TaWO$_4$ (space group Cmmm) by GGA-PBEsol => volume 11.4 Å³ per atom
CuAl2-type Zr$_2$Rh(101), thickness t = 8.4 Å by WC => density of states within about 0.2 eV of the Fermi level 1.264 states/eV per atom
MgZnSi$_2$N$_4$ (space group Pc), neutral Mg vacancy, 32 atoms per supercell by r²SCAN+D3(BJ)-ATM => net spin moment of the cell 2 μB, largest spin moment on one atom 0.467 μB
Fe2Ni, (10-10) film, about 10 Å thick ({211} on the underlying cubic axes), with Ru for the outermost Fe by DFT-LDA => magnetic moment 1.18 μB per atom
InGaAlP$_3$(11-20) (space group P3m1), thickness t = 8.0 Å by GGA-PBEsol (remark: doubtful: it includes the strain energy of another functional's geometry) => surface energy 0.82 J/m²
Mg3P2 (space group P-3m1), (11-20) surface, 10.3 Å film by r²SCAN => ionization energy 4.53 eV
NiBr$_2$, Te atom occupying a Br lattice site in a sheet, 1-in-24 replacement by r²SCAN+rVV10 => net spin moment of the cell 23 μB, largest spin moment on one atom 1.535 μB
bcc Fe(110) (space group Im-3m), thickness t = 9.8 Å by r²SCAN => density of states within about 0.2 eV of the Fermi level 0.819 states/eV per atom, spin polarisation near the Fermi level -66.68 %, largest spin moment on one atom 2.816 μB
HfTeS$_2$ (space group P2$_1$/m), neutral Hf vacancy, 32-atom supercell, referenced to the pure elements by GGA-PBE (remark: doubtful: it includes the strain energy of another functional's geometry) => formation energy 6.08 eV
HfTiGeSi$_3$ (space group C2) by r²SCAN => density of states within about 0.2 eV of the Fermi level 0.328 states/eV per atom
SnSe$_2$, freestanding sheet by GGA-PBE => ionization energy 6.05 eV
MoSSe (space group Cm), freestanding sheet, 2 monolayers by r²SCAN+D3(BJ) => mean distance to the nearest neighbour 2.440 Å, height between the outermost atoms 9.802 Å, mean spacing of the layers 6.383 Å
ZrSiC$_2$ (space group R3m), neutral Si interstitial, 64-atom supercell, referenced to the pure elements by SevenNet-l3i5 (machine-learned potential) => formation energy -3.06 eV
Zn8La4C4AsP3 (space group I4mm) by MACE-MPA-0 (machine-learned potential) => formation energy -0.25 eV per atom
W$_3$MoS$_2$Se$_6$ (space group P3m1), As atom occupying a S lattice site (next to 3 Mo), 1-in-6 replacement by PBE+D3(BJ) (remark: doubtful) => calculated widest gap near the Fermi level 0.208 eV
BaSrHf2O6 (space group Cmmm, #65), neutral V_Hf center, 30-atom supercell, referenced to the pure elements by r²SCAN+D3(BJ)-ATM (remark: doubtful: it includes the strain energy of another functional's geometry) => formation energy 17.86 eV
anti-Th3P4-type La$_4$Sb$_3$, neutral Sb vacancy, supercell size: 28 atoms, chemical potential limit: La-rich by PET-OMat-S (machine-learned potential) => formation energy 0.84 eV
monteponite (CdO), (001)-oriented surface, thickness t = 18.8 Å by optB86b-vdW (remark: doubtful: it includes the strain energy of another functional's geometry) => surface energy 0.82 J/m²; vs lab value: CdO (Fm-3m): mean surface energy 0.5 J/m² (rough surface enthalpy from heat of dissolution of powder, heat of solution calorimetry)
Ni$_2$MnGa(100) (space group I4/mmm), thickness t = 3.7 Å by GGA-PBE => work function 4.27 eV
Ga2PSb (space group P3m1), Sn substituting for Sb, 1 in 9 by MACE-MPA-0 (machine-learned potential) => substitution energy 0.57 eV
HfSnGeSi3N8 (space group Pm) by mBJ => electron effective mass 0.44 electron masses
ordered Ga$_{1.5}$Al$_{0.5}$O$_3$ (space group R3), Sn atom occupying a Ga lattice site (site 2 of 3), 1-in-12 replacement by SevenNet-0 (machine-learned potential) => substitution energy 1.68 eV
AlTaO$_4$ (space group I4$_1$md) by DFT-LDA => calculated band gap 2.47 eV
Cd$_2$HgSeTe$_2$ (space group P3m1) by GGA-PBE (remark: doubtful: it includes the strain energy of another functional's geometry) => formation energy -0.38 eV per atom
baddeleyite-type TiO$_2$(010), thickness t = 9.7 Å by GGA-PBEsol => mean distance to the nearest neighbour 1.881 Å, distance between the film's outermost nuclei 8.687 Å, shortest distance between two atoms 1.769 Å
VTaSe$_4$ (space group Cmmm) by GGA-PBEsol => density of states within about 0.2 eV of the Fermi level 0.724 states/eV per atom, spin polarisation near the Fermi level 68.75 %, largest spin moment on one atom 1.553 μB
ordered Ta$_{0.5}$Nb$_{0.5}$N (space group C2) by GGA-PBE => density of states within about 0.4 eV of the Fermi level 0.130 states/eV per atom
Cd3HgZnTe5 (space group Cm), Ga substituting for Cd (site 3 of 3), 1 in 9 by GGA-PBEsol => calculated widest gap near the Fermi level 0.225 eV, calculated gap between filled and empty levels 0.000 eV
CsGaS2-mC16 (space group C2/c), (001) surface, 16.6 Å film by GGA-PBE => surface energy 0.36 J/m²
α-cristobalite SiO2 (space group P41212) by r²SCAN+D4 => calculated smallest direct gap 6.214 eV; vs lab value: SiO2 (P42/mnm): optical gap 8.75 eV (single crystal, 290 K, optical absorption threshold)
PbCdSe$_2$(11-20) (space group R-3m), thickness t = 4.2 Å by GGA-PBEsol => surface energy 0.24 J/m²
CaMg$_4$Y (space group F-43m), Cd atom occupying a Mg lattice site, 1-in-16 replacement by optB86b-vdW => density of states within about 0.4 eV of the Fermi level 0.783 states/eV per atom